Simulation summary

compound; symmetry; case; method; result; experiment
In2NaCsSi2; No. 99; -; DFT (r2SCAN); DOS near EF (about ±0.2 eV) 0.160 states/eV per atom; -
AlGa2BN4; No. 111; -; PBEsol+D3; electron band mass 0.28 mₑ; -
Al4Cu2Rh; No. 65; -; OFR2; average volume per atom 14 Å3/atom; -
GaIn4As5; No. 44; -3% [100] uniaxial strain; DFT-PBEsol; average volume per atom 27 Å3/atom; -
Ba4PtP; P2/m; +0.5% biaxial strain in the (010) plane; MACE-MPA-0 (machine-learned potential); average volume per atom 49 Å3/atom; -
TlSbF4; No. 5; -; HISS; average volume per atom 21 Å3/atom; TlSbF4 (P21/c): volume 18.04 Å³/atom (diffraction)
SrO2; No. 71; -; DFT (r2SCAN); theoretical minimum direct band gap 2.717 eV; -
W3Nb2Al; No. 10; -; DFT-PBEsol; "DOS near EF (about ±0.4 eV) 0.712 states/eV per atom; highest Γ-point phonon frequency of the simulation cell 332.9 1/cm"; -
Ga2AuZr; No. 123; -; DFT (r2SCAN); "D_calc 10.17 g cm⁻³; average nearest-neighbor distance ⟨dNN⟩ 2.887 Å; a-axis lattice constant 4.194 Å; unit-cell edge length c 3.969 Å; average distance from the Ga site to its 12 nearest neighbors 2.913 Å"; -
InCo3C; No. 221; -; PBEsol+SOC; DOS near EF (about ±0.4 eV) 0.902 states/eV per atom; -
InLa2CaS; No. 123; -; SevenNet-0 (machine-learned potential); bulk elastic modulus 55 GPa; -
VTi3C2N2; No. 166; -; PET-OMat-S (machine-learned potential); E_form -1.2 eV per atom; -